DFT results

Ca3Au2Bi2 (space group Immm) / r2SCAN / formation energy from the elements -0.8 eV/atom
KLi3SiO4 (space group I4/m) / r2SCAN / magnetic moment 0.0 μ_B/atom
MgHfO3 (space group R3c) / G0W0 with the Bethe-Salpeter equation (from r2SCAN) / calculated optical energy gap from BSE on top of G0W0 7.00 eV / G0W0-BSE energy of the first direct exciton 7.02 eV / calculated exciton binding energy included in the optical gap 0.67 eV
As2Se2S (space group #62), (100) surface plane / band alignment in G0W0 (on r2SCAN's bands) / G0W0 ionization potential of the most stable surface 5.82 eV / EA (G0W0) 4.73 eV
Bi2Cd3Al2Te3 (space group R3m) / r2SCAN+rVV10 / elastic shear modulus 18 GPa / Young modulus 47 GPa
Sc3NbO (space group #221) / r2SCAN / mass density 4.66 g/cm3 / formation energy with respect to competing phases 127 meV per atom / E_coh 5.43 eV/atom / DOS at the Fermi level 0.88 per eV per atom
Ho2Ge2O7 (space group P41212) / r2SCAN (remark: 4f moments left out) / magnetic moment 0.0 μ_B/atom
Sr3P3N7 (space group #13) / r2SCAN / magnetic moment 0.0 μ_B/atom
NbRh3Al2 (space group #123) / r2SCAN / formation energy from the elements -1.0 eV/atom
monoclinic CuO (space group C2/c) / r2SCAN+U / elastic shear modulus 29 GPa / Young modulus 80 GPa; vs measured: shear modulus = 47 GPa (polycrystal, measured elastic data extrapolated to full density), Young's modulus = 125 GPa (polycrystal, measured elastic data extrapolated to full density)
BeSnAsP (space group #9) / r2SCAN / volume 21 Å³ per atom
Sr8Pa3RuF44 (space group P1) / HSE06 / calculated Eg 2.6 eV
TaPd12In3 (space group #139), (102) surface plane / r2SCAN / γ_surf 1.4 J m⁻²
La2Ni4GeP3 (space group #99) / r2SCAN / magnetic moment 0.0 μ_B/atom
AgZn2InTe4 (space group #121) / r2SCAN / r2SCAN electronic dielectric constant 8.73
spiroffite-type Co2Te3O8, oxygen interstitial (O_i) / PBEsol / relaxation volume Ω_rel of an interstitial oxygen atom -11.5 Å3 / difference in total cell magnetic moment (with minus without one interstitial O atom) 0.17 Bohr magnetons / absolute value of the volume change upon addition of a single oxygen atom 11.5 Å3